Computed values

DFT-PBE run on In4P3Sb (#156) finished: lattice parameter a = 4.322 Å, lattice parameter c = 14.24 Å
DFT-PBE run on MgO (magnesium monoxide) (#225) finished: lattice parameter a = 4.254 Å, mass per unit volume = 3.477 g/cm^3, mean nearest-neighbour (NN) spacing = 2.127 Å, mean Mg–neighbor distance (6 nearest neighbors) = 2.127 Å; vs observed: a = 4.21 Å (face-centered cubic, single crystal), density = 3.57 g/cm³ (periclase)
BLYP run on TaGe2 (tantalum digermanide) (#180), (0001) slab, film thickness 6.7 Å (remark: doubtful: it includes the strain energy of another functional's geometry) finished: surface energy per unit area = 1.05 J/m2
DFT-PBEsol run on PtSTe, two-dimensional structure finished: lattice parameter a = 3.757 Å, mean nearest-neighbour (NN) spacing = 2.510 Å, thickness t measured between outermost atomic centres = 2.603 Å, mean Te–neighbor distance (3 nearest neighbors) = 2.599 Å
rev-vdW-DF2 run on W4SeTe7 (P3m1), neutral Se-on-Te antisite (site 6 of 7), 36-atom cell, from the pure elements (remark: doubtful: it includes the strain energy of another functional's geometry) finished: E_form = -0.58 eV
DFT (LDA) run on Sb2S3 (diantimony trisulfide) (#166), two-dimensional structure, thickness of 2 layers finished: electron band mass = 0.14 mₑ
MS2 run on Mg3ZnO4 (#25), neutral interstitial copper, +0.75% equibiaxial strain in (010) ∥ {0001}_hex, supercell size: 32 atoms finished: theoretical largest eigenvalue gap in the neighborhood of the Fermi level = 1.277 eV, theoretical E_LUMO − E_HOMO = 0.000 eV
MACE-MPA-0 (machine-learned potential) run on B1 lanthanum monoantimonide, hafnium-for-lanthanum substitution, 1-in-16 replacement finished: energy of substitution = 2.08 eV
RPBE run on Sc3Sb5Te12, two-dimensional structure (remark: doubtful) finished: ionization energy = 5.00 eV
vdW-DF-cx run on CoNi4Si10 (#71) finished: DOS near E_F (about ±0.4 eV) = 0.217 states/eV per atom
DFT (LDA) run on NbWS2Se2 (#8), two-dimensional structure, thickness of 2 layers finished: DOS near E_F (about ±0.2 eV) = 0.553 states/eV per atom
PBE0 run on WMoO6 (Amm2) finished: theoretical VBM–CBM gap = 3.30 eV
PET-OMat-S (machine-learned potential) run on MgHgSeTe (#160) finished: E_form = -0.62 eV/atom
DFT-PBEsol run on MgCdZnO3 (P1) finished: theoretical largest eigenvalue gap in the neighborhood of the Fermi level = 0.732 eV, theoretical E_LUMO − E_HOMO = 0.732 eV
DFT-PBE run on In2Ga2AlP5(11-20) surface (#160), film thickness 8.0 Å finished: conduction band minimum below the vacuum level = 4.00 eV
DFT-PBE run on fluorite-type cobalt disilicide(1 1 1) surface, film thickness 18.4 Å (remark: doubtful: it includes the strain energy of another functional's geometry) finished: surface energy per unit area = 1.49 J/m2
DFT-r2SCAN run on HfSnO4 (#109) finished: E_form = -2.87 eV/atom
MACE-MPA-0 (machine-learned potential) run on M'-yttrium orthotantalate (#13) finished: average volume per atom = 12.7 Å3/atom; vs observed: volume = 12.22 Å³/atom (diffraction)
DFT (LDA) run on SrScSi4(1 0 0) surface (#119), film thickness 4.2 Å finished: work function = 3.41 eV
PBE+D3(BJ) run on wurtzite InN (P63mc), (11-20) surface, 3.6 Å film finished: theoretical VBM–CBM gap = 1.11 eV; vs observed: bulk InN (P63mc): band gap = 0.67 eV
DFT-PBE run on YScAlInN4 (#25) finished: electron band mass = 0.68 mₑ
DFT-PBE run on MoFeP (Pnma), (010) surface, 5.5 Å film (remark: doubtful) finished: work function = 4.56 eV
DFT (LDA) run on HfSSe (#156), two-dimensional structure, thickness of 2 layers (remark: doubtful) finished: ionization energy = 5.92 eV
DFT-r2SCAN run on titanium(IV) oxide(B) (#12) finished: theoretical VBM–CBM gap = 3.13 eV; vs observed: band gap = 3.0 eV (TiO2 (B), n-type)
vdW-DF run on MgCdS2(11-20) surface (#160), film thickness 8.1 Å (remark: doubtful: it includes the strain energy of another functional's geometry) finished: surface energy per unit area = 0.59 J/m2
RPBE run on Nb2AsP(0 1 0) surface (#44), film thickness 5.1 Å finished: work function = 4.26 eV
DFT-r2SCAN run on Si6SnC5 (#157) finished: average volume per atom = 12.7 Å3/atom
HSE06@PBE run on Cd2SSe (R3m), neutral S interstitial, 28-atom cell finished: theoretical largest eigenvalue gap in the neighborhood of the Fermi level = 1.661 eV, theoretical E_LUMO − E_HOMO = 1.661 eV
DFT-PBEsol run on Ge2N2O (Cmc21) finished: E_form = -0.60 eV/atom
rev-vdW-DF2 run on 1T-hafnium(IV) sulfide, two-dimensional structure, 1L finished: cleavage energy E_cl = 0.35 J/m2
optB88-vdW run on TiSiGe(1 1 0) surface (#22), film thickness 4.2 Å (remark: doubtful) finished: work function = 3.94 eV
DFT-PBE run on SrCeO3 (P3m1), neutral Sr vacancy, 45-atom cell, from the pure elements finished: E_form = 8.52 eV